Within rev-vdW-DF2, Cr1 Pt1 S1 Te1 (R3m) is found to have an E_f of -0.13 eV atom⁻¹.
Au1 B1 Br1 N1 (P3m1) (with the lattice vectors of AuBNCl) was studied in rev-vdW-DF2, where its average nearest-neighbor distance equals 1.779 angstrom and its average distance from the Br site to its 3 nearest neighbors equals 2.256 angstrom.
GeSi3O8 (P321) (P321 order with 12% unlike pairs) was studied in SevenNet-0+D3(BJ) (machine-learned potential), where its V/N equals 16.2 Å^3/atom.
LiI (Fm-3m) (-3% biaxial strain in the (001) plane, other dimensions held) was studied in PBEsol, where its static k value equals 11.8. As measured, unstrained LiI (Fm-3m) has a static permittivity of 16.85.
Ba3ZrSn2O9 (P4/mmm) (at 8 GPa) was studied in HSE06@PBE, where its computed Eg equals 3.74 eV.
Within HSE06, InBr (Cmcm) (on the lattice of InI) is found to have a computed Eg of 1.80 eV. In the lab, unstrained InBr (Cmcm) shows a band gap of 2.13 eV (single crystal, 2 K, wavelength-modulated absorption).
Within PET-OMAD-S (machine-learned potential), Pb2SnGe (P-4m2) (-2% uniaxial strain along [110]) is found to have a strain energy of 1.035 meV atom⁻¹ and a uniaxial stress (tension positive) of -0.486 GPa.
Within PBE, tetragonal LaOF (P4/nmm) is found to have a computed Eg of 4.62 eV.
Within CHGNet 0.3.0 (machine-learned potential), Ge1 O5 W1 (Pmm2) is found to have a min. optical phonon freq. at Γ (imag. as negative) of -154.4 cm^-1.
Within MACE-MPA-0 (machine-learned potential), rock-salt ScSe (Fm-3m) (uniaxial strain ε = +2.4% along [111]) is found to have a min. optical phonon freq. at Γ (imag. as negative) of 188.7 cm^-1.
Ni (Fm-3m) was studied in WC, where its net magnetic moment μ equals 0.60 μB per atom. Experimentally, it has a saturation moment per atom of 0.6 μB (bulk value).
Within HSE06@PBE, a freestanding sheet of Ga3 S2 Te1 (+3% in-plane uniaxial strain perpendicular to the shortest lattice vector, other dimensions fixed) is found to have a computed direct gap Eg,dir of 2.143 eV.
N11 Si6 Y3 (P4bm) (under 9 GPa) was studied in r2SCAN, where its dilatation ΔV/V equals -5.453 %.
Within PBE, Bi2O3 (R-3c) is found to have a computed direct gap Eg,dir of 2.615 eV. Measurements on Bi2O3 (β, tetragonal, P-421c) find a band gap of 2.58 eV.
Cu1 Hf1 (Pm-3m) was studied in PBEsol, where its V/N equals 16.4 Å^3/atom.
Within r2SCAN, Ge4 Pb1 Si2 Sn1 (I-4) ((001) biaxial strain, ε = +1%) (remark: doubtful: the gap is so narrow that the bands may be crossed or inverted) is found to have a computed direct gap Eg,dir of 0.084 eV.